Task: estimate the GGA-PBE result for Na2Ti2Sb2O in I4/mmm (biaxial ε∥ = +2.4%, (001) plane).
Answer: strain along the (001) plane normal -2.299 %

Task: estimate the SevenNet-0 (machine-learned potential) result for BiFe2SbO6 in Cm.
Answer: V/N 14.2 Å^3/atom

Q: What does MS2 give for Tc2Al in I4/mmm?
A: The calculated band-gap energy is 0.00 eV.

Task: estimate the PET-OMat-S (machine-learned potential) result for HgZn2Sn in F-43m (at a pressure of 2 GPa).
Answer: V/N 20.8 Å^3/atom

Task: estimate the GGA-PBEsol result for rock-salt ZrN in Fm-3m (remark: doubtful).
Answer: Fermi-surface average of vF 10.37 10⁵ m/s

Q: What does PET-OMat-S (machine-learned potential) give for HfTaNbN3 in P21/m?
A: The G_VRH is 129.9 GPa, the isotropic Young's modulus in the Voigt–Reuss–Hill (VRH) scheme is 336.8 GPa, the νH is 0.296, the aggregate compressional wave velocity VP is 6.071 km s⁻¹, the polycrystalline shear wave velocity is 3.267 km s⁻¹ and the Debye temperature from elastic wave velocities is 484.7 K.

Task: estimate the vdW-DF result for hcp indium.
Answer: near-Fermi-level density of states (DOS, window half-width ≈ 0.2 eV) 0.491 states/eV per atom

Task: estimate the MACE-MPA-0 (machine-learned potential) result for Zn2Sn2GeO8 in C2/m.
Answer: G_VRH 49.76 GPa, isotropic Young's modulus in the Voigt–Reuss–Hill (VRH) scheme 131.7 GPa, νH 0.323, aggregate compressional wave velocity VP 5.825 km s⁻¹, polycrystalline shear wave velocity 2.976 km s⁻¹ and Debye temperature from elastic wave velocities 422.9 K

Task: estimate the GGA-PBE result for Ti2SiGe in Pmmm.
Answer: near-Fermi-level density of states (DOS, window half-width ≈ 0.2 eV) 0.614 states/eV per atom

When unstrained NbO2 (I41/a) is measured, the volume is 11.69 Å³/atom (diffraction).
Q: What does DFT-LDA give for niobium dioxide (NbO2) in I41/amd (uniaxially strained by +3% along [001])?
A: The V/N is 11.7 Å^3/atom.

Task: estimate the r²SCAN result for AlB2N3 in P63mc (+1% biaxial strain in the (0001) plane, other dimensions held).
Answer: calculated minimum vertical band gap 5.719 eV

Task: estimate the vdW-DF-C09 result for AgBiCl4 in C2/m.
Answer: me* 0.73 m₀

Q: What does GGA-PBE give for FeIrMn2 in Fm-3m?
A: The V/N is 12.7 Å^3/atom.

Task: estimate the GGA-PBE result for Ca2TaSnO6 in P4/mmm.
Answer: V/N 13.7 Å^3/atom

Task: estimate the EAM (force field) result for ZrTaCu2 in Pmma (remark: doubtful: it relaxed to a cell whose proportions differ from the given one's by over 8%).
Answer: V/N 15.3 Å^3/atom

Q: What does r²SCAN give for CsCdI2Br in Pmmm (uniaxially strained by +2.4% along [010])?
A: The calculated band-gap energy is 1.84 eV.

Q: What does r2SCAN+D3(BJ)-ATM give for ZrMo3N4 in P-3m1 (remark: doubtful: it includes the strain energy of another functional's geometry)?
A: The ΔEf is -0.75 eV/atom.

Q: What does GGA-PBE give for Fe3Pt2Ni3 in Pmmm (-1% biaxial strain in the (010) plane)?
A: The near-Fermi-level density of states (DOS, window half-width ≈ 0.2 eV) is 0.651 states/eV per atom, the spin polarization near the Fermi level is -43.80 % and the max. atomic spin moment ms is 2.921 Bohr magnetons.

Task: estimate the GGA-PBEsol result for BaCaTi2O6 in P4/mmm (biaxial ε∥ = +1.5%, (001) plane).
Answer: V/N 12.3 Å^3/atom

Task: estimate the SevenNet-l3i5 (machine-learned potential) result for K2Na2OBr2 in I4/mmm.
Answer: V/N 29.9 Å^3/atom

Task: estimate the DFT-LDA result for Hf2S3Se in P3m1.
Answer: hole eff. mass (directional harmonic avg.) 0.281 m₀

Q: What does GGA-PBE give for Pt4CuAl10 in I4/mmm (uniaxially strained by -2.4% along [110])?
A: The ⟨ε⊥⟩ is 0.873 %.

Q: What does RPBE give for a nanosheet of HfZrTiSe6 (under an in-plane biaxial strain of +0.75%)?
A: The ionization potential (IP) is 5.38 eV.

Task: estimate the r²SCAN result for Y4Sc2InGaN8 in Cm (-3.6% biaxial strain in the (001) plane).
Answer: calculated minimum vertical band gap 1.088 eV

In the lab, unstrained BP (zinc-blende, F-43m) shows an electronic permittivity of 8.2.
Q: What does PBE+D3 give for boron phosphide (BP) in P63mc (with the lattice vectors of BAs)?
A: The relative permittivity εr (electronic contribution, averaged over directions) is 9.208.

Q: What does GFN1-xTB (tight binding) give for alpha-gallium nitride?
A: The wavenumber of the lowest-lying optical phonon at the Brillouin zone centre (negative if imaginary) is 97.07 cm^-1.

Q: What does GGA-PBE give for a sheet of In2Ga2SSe3 (-0.75% biaxial strain in its plane) (remark: doubtful)?
A: The hole eff. mass (directional harmonic avg.) is 2.952 m₀.

Q: What does PET-OMAD-S (machine-learned potential) give for In2PAs in R3m?
A: The ΔEf is -0.19 eV/atom.

As measured, Ti (P63/mmc) has a shear modulus of 44 GPa (alpha, hcp, commercially pure), a Young's modulus of 116 GPa (α, hcp, annealed), a C11 of 162 GPa (hexagonal, single crystal, 298 K), a C12 of 92 GPa (α, hexagonal close-packed, single crystal, 298 K, adiabatic), a C13 of 69 GPa (hcp alpha, single crystal, ultrasonic) and a C33 of 180.7 GPa (hcp, single crystal, 298 K).
Q: What does EAM (force field) give for alpha-titanium?
A: The G_VRH is 37.46 GPa, the isotropic Young's modulus in the Voigt–Reuss–Hill (VRH) scheme is 100.5 GPa, the C11 is 148.6 GPa, the C12 is 88.93 GPa, the C13 is 68.44 GPa and the C33 is 202.3 GPa.

Task: estimate the GGA-PBEsol result for a nanosheet of BiSbSeTe2 (+1.5% uniaxial strain along the shortest lattice vector).
Answer: electron affinity 4.58 eV

Q: What does PET-OMat-S (machine-learned potential) give for ScNb2AsS4 in P-3m1?
A: The ΔEf is -0.81 eV/atom.

Q: What does DFT-LDA give for HfZr2O6 in P-3m1?
A: The ΔEf is -3.90 eV/atom.